| Crystal | Space group | System | Theory | Remark | Result | expt. |
|---|---|---|---|---|---|---|
| CoBr2 | P-3m1 | on the r2SCAN+U+rVV10 structure | r²SCAN+U+rVV10 with independent particles and r²SCAN+U+rVV10's gap | - | electronic permittivity 4.50 | - |
| melilite-type Sr2CdGe2OS6 | - | - | BLYP | - | formation energy -1.27 eV/atom | - |
| cobalt monoboride (CoB) | No. 62 | - | rev-vdW-DF2 | - | spin moment of Co 0.00 μB | - |
| B1 lithium chloride | - | - | DFT (PBEsol) | - | longitudinal speed of sound 5.55 km/s; transverse speed of sound 3.31 km/s; Debye temperature 430 K | longitudinal speed of sound = 5.26 km/s (298 K), transverse speed of sound = 3.052 km/s (rock salt, 295 K, Hill average of single-crystal constants, ultrasonic pulse), Debye temperature = 429 K (NaCl structure, 0 K, from elastic constants, low-temperature limit) |
| CeRu4P12 | Im-3 | - | DFT (PBEsol) | - | spin moment of Ce 0.00 μB | - |
| BaPd(IO3)4 | P1 | - | DFT (PBEsol) | - | formation energy -0.75 eV/atom | - |
| ZrSiO4 | I41/amd | - | HSE06 hybrid DFT | - | volume 10.9 Å³/atom | volume = 10.97 Å³/atom (diffraction) |
| orthorhombic yttrium(III) fluoride | - | - | r²SCAN+rVV10 | - | formation energy -4.54 eV/atom | formation enthalpy = -1718.4 kJ/mol (298 K) |
| huntite-type gadolinium ferroborate | - | - | BLYP, Reuss's bound, as under hydrostatic pressure | - | bulk modulus 140 GPa | - |
| 2H-SnS2 | P-3m1 | - | BLYP | it relaxed far from the starting structure | static dielectric constant 8.9 | static permittivity = 17.8 (in the basal plane, infrared reflectivity) |
| rock-salt ytterbium(II) sulfide | - | - | r²SCAN+D3 | - | elastic constant C33 193 GPa; elastic constant C44 42.8 GPa; elastic constant C66 42.8 GPa | - |
| manganese distannide (MnSn2) | No. 140 | - | LAK | - | volume 24.4 Å³/atom | volume = 20.13 Å³/atom (diffraction) |
| orthorhombic sodium borofluoride | - | - | B3LYP | - | calculated least direct gap 10.55 eV | - |
| matlockite-type BaClF | P4/nmm | - | r2SCAN meta-GGA | - | bulk modulus 46 GPa | bulk modulus = 45 GPa (powder, high-pressure X-ray diffraction) |
| scheelite-type SrMoO4 | I41/a | - | r²SCANh | - | Debye temperature 380 K | Debye temperature = 252 K (scheelite, from elastic constants) |
| Ti3GeC2 | P63/mmc | - | PET-OMAD, harmonic, on a structure that the potential relaxed and DFT didn't | without LO-TO splitting | highest zone-center phonon 666 cm-1 | highest zone-centre phonon = 664 cm⁻¹ (highest Raman-active mode, A1g, Raman spectroscopy) |